According to r²SCAN, rock-salt SnTe (space group Fm-3m) (-1.6% uniaxial strain along [001]) has a cell volume per atom of 31.9 Å³ per atom. Experiment gives unstrained SnTe (Fm-3m) a volume of 31.11 Å³/atom (diffraction).

At the r²SCAN level, SrCu3O4 (space group Cmmm) shows a cell volume per atom of 13.3 Å³ per atom.

According to GGA-PBEsol, MgVN2 (space group P63/mmc) has a cell volume per atom of 9.0 Å³ per atom.

At the HSE level, WNi8 (space group I4/mmm) (-1.2% uniaxial strain along [100]) shows a cell volume per atom of 10.9 Å³ per atom.

According to SevenNet-l3i5 (machine-learned potential), Rh6IrPt (space group P4/mmm) has a cell volume per atom of 14.5 Å³ per atom.

According to rev-vdW-DF2, MgSnSi2O6 (space group R-3) has a cell volume per atom of 12.6 Å³ per atom.

At the GGA-PBEsol level, Rb3TeO3F3 (space group R3) shows a cell volume per atom of 19.0 Å³ per atom.

According to SevenNet-l3i5 (machine-learned potential), SrAl2PbO6 (space group R32) has a cell volume per atom of 11.0 Å³ per atom.

According to r²SCAN, Ag4In3Sn3 (space group P3m1) has a cell volume per atom of 23.9 Å³ per atom.

According to r2SCAN+D4, Al2AgAuO4 (space group P-6m2) has a cell volume per atom of 11.0 Å³ per atom.

According to r2SCAN+rVV10, IrTi4Al5 (space group P4/mmm) has a cell volume per atom of 15.6 Å³ per atom.

According to HSE, Ti4Rh4Sb3As (space group P-43m) has a cell volume per atom of 18.1 Å³ per atom.

According to r²SCAN, Ga4Al2N3AsP2 (space group R3) (+0.8% biaxial strain in the (0001) plane) has a cell volume per atom of 15.8 Å³ per atom.

At the GGA-PBEsol level, YSc4Ir5 (space group P4/mmm) shows a cell volume per atom of 16.8 Å³ per atom.

According to GGA-PBEsol, TiNb2Ru4Al (space group R3m) (ordered R3m structure with 25% unlike-atom pairs) has a cell volume per atom of 14.6 Å³ per atom.

According to MACE-MPA-0 (machine-learned potential), Sr2Al3GaSe8 (space group Pm) has a cell volume per atom of 27.6 Å³ per atom.

At the MACE-MPA-0 (machine-learned potential) level, Ag12Sn2BiAs (space group I4/mmm) shows a cell volume per atom of 19.7 Å³ per atom.

At the PET-OMat-S (machine-learned potential) level, cooperite (PtS) shows a cell volume per atom of 19.0 Å³ per atom. When it is measured, the volume is 18.36 Å³/atom (diffraction).

According to PET-OMat-S (machine-learned potential), Na2CN2 (space group C2/m) (+1% biaxial strain parallel to (001)) has a cell volume per atom of 13.6 Å³ per atom.

According to GGA-PBEsol, Ti3Cu5Al2 (space group P4/mmm) has a cell volume per atom of 13.4 Å³ per atom.

At the GGA-PBEsol level, Y4PdPtAl2 (space group Pmm2) shows a cell volume per atom of 22.7 Å³ per atom.

According to MACE-MPA-0 (machine-learned potential), ScRh2Ga (space group Cmcm) has a cell volume per atom of 15.8 Å³ per atom.

At the r²SCAN level, PbCd4Te5 (space group R3m) shows a cell volume per atom of 37.5 Å³ per atom.

According to GGA-PBEsol, Tl2PuCl6 (space group P-3m1) has a cell volume per atom of 28.5 Å³ per atom.